Crystal	Space group	Theory	Volume [Å³ per atom]	measured
VAg2As2	C2/m	r²SCAN+rVV10	16.6	-
Co2TiIn	Fm-3m	r2SCAN	14.0	-
Cr2Si	Pnma	r2SCAN	13.3	-
monoclinic TlGaSe2	C2/c	r²SCAN+rVV10	27.7	volume 28.00 Å³/atom (diffraction)
FeZrF7	Cmme	r²SCAN+U+rVV10	12.1	-
SnMoN2	P-3m1	r²SCAN+rVV10	13.2	-
Ga5Ge2Bi	Pm	r2SCAN	23.2	-
AlGe3N5	Cc	r2SCAN	13.0	-
Pt4CuIn4	P-6m2	r2SCAN	19.0	-
TiV2Se3	P63/mmc	r²SCAN+rVV10	18.4	-
ZrSi2S6	P21/c	r²SCAN+rVV10	23.0	-
Ti11CrGa6	P-31m	r2SCAN	15.8	-
Na2AlBO4	P21/c	r2SCAN	10.5	-
Na3LiFe4O12	R3	r2SCAN	10.5	-
GaBN2	P21	r2SCAN	9.9	-
NiAl3SiN5	P-42m	r2SCAN	10.0	-